First-principles data

Au1 Nb7 (P4/mmm); DFT-PBEsol (remark: without LO-TO splitting); top zone-centre optical mode: 245 cm⁻¹
O7 Sr2 Ta2 (Cmcm), at 20 GPa; DFT-r2SCAN; atomic volume: 12.2 Å^3/atom [observed: O7 Sr2 Ta2 (Cmc21) at ambient pressure: volume = 13.84 Å³/atom (diffraction)]
O6 Pd2 Ti1 (P-31m); vdW-DF-cx; enthalpy of formation: -1.36 eV/atom
Ac1 F6 Ga1 (R-3m); DFT-PBEsol; static dielectric constant ε0: 14.6
Mg1 Pb2 S1 Se2 (P-3m1); HSE12s; calculated E_gap: 0.93 eV
Ta1 W5 (Cmmm); r²SCAN+D3(BJ); enthalpy of formation: -0.07 eV/atom
CuAgHgSiTe4 (I-4); DFT-HSE06; calculated lowest direct bandgap: 0.708 eV
Ti5Al (Cmmm); PET-OMat-S (machine-learned potential); enthalpy of formation: -0.16 eV/atom
Br1 Sc1 Te1 (C2/m); DFT (LDA); lowest optical-branch frequency at the BZ center (negative for an imaginary mode): 31.42 cm⁻¹
NaLi3O2 (Pn-3m); DFT-PBEsol; compression modulus: 71 GPa
Ta2 Ti1 W3 (P4/mmm); optPBE-vdW (remark: without LO-TO splitting); top zone-centre optical mode: 264 cm⁻¹
Sb2 Se2 Te1 (R-3m), shear strain of +4.5% between the [11-20] and [0001] directions; DFT (LDA) (remark: without LO-TO splitting); top zone-centre optical mode: 192 cm⁻¹
MgLaPt2Al2 (P-3m1); DFT-r2SCAN; cell parameter a: 4.378 Å; c lattice constant: 7.164 Å; volumetric mass density: 8.481 g/cm3; mean nearest-neighbor separation: 2.711 Å
Ba2 Ca1 O6 W1 (C2/m); r²SCAN+rVV10; enthalpy of formation: -3.14 eV/atom
KLiS (P4/nmm); GW (G0W0@LDA); calculated lowest direct bandgap: 4.989 eV
Cu2ZrSe3 (C2/m); r²SCAN+D3(BJ); enthalpy of formation: -0.87 eV/atom
Ge4 W3 (I4/mmm); DFT-r2SCAN; c44: 184.4 GPa; Poisson's ratio (Voigt–Reuss–Hill average): 0.203; longitudinal wave velocity of the polycrystalline aggregate: 5.577 km s⁻¹; speed of sound (shear waves, polycrystal): 3.405 km s⁻¹; elastic Debye temperature θD: 452.7 K
Ag4 Ca1 Sb2 (R-3m); DFT-PBEsol; compression modulus: 65 GPa
Lu2 S1 Se3 Tl2 (P3m1); PET-OMAD-S (machine-learned potential); atomic volume: 25.9 Å^3/atom
Co1 Pt5 (P-62m); SevenNet-0 (machine-learned potential); c44: 35.82 GPa; Poisson's ratio (Voigt–Reuss–Hill average): 0.414; longitudinal wave velocity of the polycrystalline aggregate: 3.888 km s⁻¹; speed of sound (shear waves, polycrystal): 1.487 km s⁻¹; elastic Debye temperature θD: 203.2 K
MgHfZrPd (P4mm); DFT-PBEsol; average DOS within approximately ±0.2 eV of the Fermi level: 0.565 states/eV per atom; mean carrier speed at the Fermi energy: 4.582 10⁵ m/s; shear modulus (VRH average): 45.29 GPa; aggregate Young's modulus Y (VRH): 117.0 GPa; c11: 162.5 GPa; c12: 65.57 GPa
LiNbO3-type MgTiO3 (R3c); DFT (LDA); atomic volume: 9.9 Å^3/atom [observed: MgTiO3 (R-3): volume = 10.26 Å³/atom (diffraction)]
La2 Mg1 O1 Y1 (P4/mmm); SCAN; atomic volume: 25.3 Å^3/atom
Al2 Ba1 Se2 Te2 (Cccm); DFT-PBEsol; harmonic mean of the directional hole effective masses: 0.658 mₑ; shear modulus (VRH average): 13.91 GPa; aggregate Young's modulus Y (VRH): 35.48 GPa; Poisson's ratio (Voigt–Reuss–Hill average): 0.275; longitudinal wave velocity of the polycrystalline aggregate: 3.129 km s⁻¹